Within GGA-PBEsol, Zn2SeO in P-4m2 is found to have an elastic stiffness c33 of 98.25 GPa, an elastic stiffness c44 of 35.53 GPa, an isotropic Poisson ratio (VRH) of 0.351, a longitudinal wave speed c_L in a polycrystal of 4.845 km/s, a transverse elastic wave velocity in the polycrystal of 2.319 km/s and a Debye temperature Θ_D from the average sound velocity of 306.7 K. Co3 Sc2 Sn2 in R3m, rhombohedral was studied in r²SCAN, where its density of states within about 0.2 eV of the Fermi energy equals 0.633 states/eV per atom. Br2 Cl4 Cs1 Ir1 Rb1 in I-4m2, tetragonal (under biaxial strain of +1.2% in the (001) plane) was studied in GAM, where its magnetic moment equals 0.11 μB per atom. Ga1 In1 S3 in Cmc2₁, orthorhombic (under biaxial strain of -2.4% in the (010) plane) was studied in PBEsol+D3, where its calculated smallest valence-to-conduction band gap at the same k-point equals 2.112 eV. Experimentally, unstrained Ga1 In1 S3 (P61) has a band gap of 2.73 eV (imaging spectroscopic ellipsometry). C₆H₁₄N₂ in P2₁/c, monoclinic (under biaxial strain of +0.75% in the (001) plane) was studied in rVV10, where its conduction-band effective mass equals 1.24 mₑ. beta-gallium selenide in P6₃/mmc, hexagonal (uniaxial [0001] strain of -0.5%) was studied in rev-vdW-DF2, where its volume per atom equals 24.9 Å^3/atom. Experimentally, unstrained GaSe (P63/mmc) has a volume of 24.24 Å³/atom (diffraction). Al2 Ir1 Mg4 Pt1 in P-6m2, hexagonal was studied in LAK, where its reflectivity at 589 nm equals 46.07 %, its optical constant n at 589 nm equals 3.128, its Im(ñ) at 589 nm equals 2.482, its optical constant n at 193 nm equals 1.305 and its Im(ñ) at 193 nm equals 1.770. Within GGA-PBEsol, Ag4 Mg1 Pd4 in I4/mmm, tetragonal (under biaxial strain of -3% in the (110) plane) is found to have a density of states within about 0.2 eV of the Fermi energy of 0.387 states/eV per atom, a strain energy per atom of 14.31 meV atom⁻¹ and an average in-plane normal stress (+ tensile, − compressive) of -5.325 GPa. Within GGA-PBEsol, W₂B (ditungsten boride) in I4/mcm, tetragonal is found to have a density of states within about 0.2 eV of the Fermi energy of 0.578 states/eV per atom. Within r²SCAN, In1 Ni5 P1 in P4/mmm, tetragonal is found to have a heat of formation of -0.33 eV per atom. LaBi2O4Cl in P4/mmm was studied in r²SCAN, where its a equals 3.956 Å, its cell parameter along the c axis equals 9.140 Å, its mass density equals 7.620 g cm⁻³, its mean nearest-neighbour distance equals 2.428 Å, its shortest Cl–neighbor distance in the first coordination shell equals 3.427 Å and its maximum first-shell Cl–neighbour separation r_max equals 3.956 Å. Measurements on LaBi2O4Cl (P4/mmm) find a = 3.955, c = 9.127 Å (X-ray and neutron powder diffraction). Within r²SCAN, Hf4 N3 in R-3m, rhombohedral (under biaxial strain of -1.5% in the (0001) plane) is found to have an out-of-plane strain ε_⊥ for the (0001) orientation of 0.944 %. Within MACE-MPA-0 (machine-learned potential), MoWRh2Co4 in Amm2 is found to have a bulk elastic modulus of 267 GPa. dolomite-type MgCdC2O6 in R-3 was studied in GGA-PBEsol, where its volume per atom equals 10.3 Å^3/atom. Experiment gives MgCdC2O6 (R-3) a volume of 10.30 Å³/atom (diffraction). Within WC, Rh4CuAl5 in P4/mmm is found to have a density of states within about 0.2 eV of the Fermi energy of 0.243 states/eV per atom. Within r²SCAN, Be2 Cu1 Sc1 Te4 in I-42m, tetragonal (constrained to the Be₂CuGaTe₄ lattice) is found to have a hole effective mass (harmonic mean over directions) of 0.776 mₑ, a G_Hill of 15.15 GPa, a Young's modulus (Voigt–Reuss–Hill average) of 42.42 GPa, an elastic stiffness c11 of 87.12 GPa and an elastic stiffness c12 of 54.70 GPa.